cadmium gold aluminum sulfide CdAuAlS<sub>4</sub> [R3m] by MACE-MPA-0 (machine-learned potential) (remark: doubtful: it relaxed to a cell whose proportions differ from the given one's by over 8%) => formation enthalpy -0.38 eV atom⁻¹
MoVS2Te2 [P3m1] by rVV10 => N(E) within ~0.2 eV of E<sub>F</sub> 0.294 states/eV per atom, spin polarization near the Fermi level -55.80 %, largest local spin magnetic moment μ<sub>spin</sub> 0.662 Bohr magnetons
fluorite-type lutetium dihydride [Fm-3m] by PET-OMat-S (machine-learned potential) => polycrystalline longitudinal elastic wave velocity v<sub>l</sub> 4.225 km s⁻¹, transverse acoustic velocity v<sub>T</sub> in polycrystalline form 2.504 km s⁻¹, θ<sub>D</sub> from elastic constants 376.9 K; vs lab value: Debye temperature = 361 K
YAlO3 [R-3c], +1% biaxial strain in the (0001) plane, other dimensions held by HSE06@PBE => calculated E<sub>g</sub> (direct) 6.994 eV
GeSb<sub>2</sub>Se<sub>2</sub>Te<sub>2</sub> [Imm2] by PBE => formation enthalpy -0.10 eV atom⁻¹
c-boron nitride by PBE => volume per atom 6.0 Å³/atom; vs lab value: volume = 5.91 Å³/atom (diffraction)
MnFeSn [P63/mmc] by SevenNet-0 (machine-learned potential) => volume per atom 15.2 Å³/atom
ordered W<sub>0.5</sub>Mo<sub>0.5</sub>N [P3m1], -0.75% biaxial strain in the (0001) plane by PBE => lattice strain Δd/d<sub>0</sub> of the (0001) planes 0.462 %
gallium(II) telluride, sheet, +2% biaxial strain in its plane by PET-MAD-S 1.6 (machine-learned potential) (remark: without LO-TO splitting) => ω<sub>max</sub>(Γ) 283 cm-1
Cd3ZnS4 [P3m1] by rev-vdW-DF2 => volume per atom 24.4 Å³/atom
MnSiCl6 [R3] by MACE-MPA-0 (machine-learned potential) (remark: doubtful: it includes the strain energy of another functional's geometry) => formation enthalpy -1.14 eV atom⁻¹
cesium indium hafnium oxide CsInHf<sub>2</sub>O<sub>6</sub> [P4/mmm], at 9 GPa by PBE => electron effective mass m* 0.29 m0
15R-silicon carbide [R3m], -0.5% biaxial strain in the (0001) plane by PBEsol => volume per atom 10.2 Å³/atom; vs lab value: unstrained SiC (P3m1): volume = 10.34 Å³/atom (diffraction)
In<sub>6</sub>P<sub>5</sub>Sb [Cm] by GFN1-xTB (tight binding) => volume per atom 27.7 Å³/atom
GaSc2N3 [P3m1] by PBE => calculated E<sub>g</sub> (direct) 2.036 eV
SbI<sub>3</sub>Cl<sub>8</sub> [P-1] by r2SCAN+D3(BJ)-ATM (remark: doubtful) => electron effective mass m* 2.44 m0
KLaTi2O6 [I-42m] by r2SCAN => formation enthalpy -3.36 eV atom⁻¹
2H-tungsten diselenide by GW (G0W0 from PBE) (remark: doubtful) => calculated E<sub>g</sub> (direct) 2.848 eV; vs lab value: smallest direct gap = 1.73 eV (2H)
titanium molybdenum vanadium silicide Ti<sub>2</sub>MoVSi<sub>4</sub> [Pmm2] by PET-OMat-S (machine-learned potential) => G<sub>Hill</sub> 65.02 GPa, aggregate Young's modulus Y (VRH) 171.1 GPa, Poisson's ratio (Hill) 0.316, polycrystalline longitudinal elastic wave velocity v<sub>l</sub> 6.898 km s⁻¹, transverse acoustic velocity v<sub>T</sub> in polycrystalline form 3.580 km s⁻¹, θ<sub>D</sub> from elastic constants 489.0 K
Li2MnV3O8 [R-3m], at 2 GPa by AM05 => N(E) within ~0.4 eV of E<sub>F</sub> 0.583 states/eV per atom, spin polarization near the Fermi level 51.29 %, largest local spin magnetic moment μ<sub>spin</sub> 2.988 Bohr magnetons
ordered W<sub>0.5</sub>Mo<sub>0.5</sub>O<sub>2</sub> [Cmmm] by PBE => density of states at the Fermi level 0.301 states/eV per atom
CaCuV4O12 [P-1], +1.5% biaxial strain in the (001) plane by PBE => total magnetic moment per atom 0.06 μB per atom
potassium magnesium antimonide KMgSb [P4/nmm], -3% biaxial strain in the (001) plane, other dimensions held by PBE => average nearest-neighbor distance 3.120 Å, minimum first-shell coordination distance d<sub>min</sub> of K 3.548 Å, distance from K to its farthest first-shell neighbor 3.779 Å
ReSTe [R3m] by PBE+D3(BJ) => formation enthalpy -0.09 eV atom⁻¹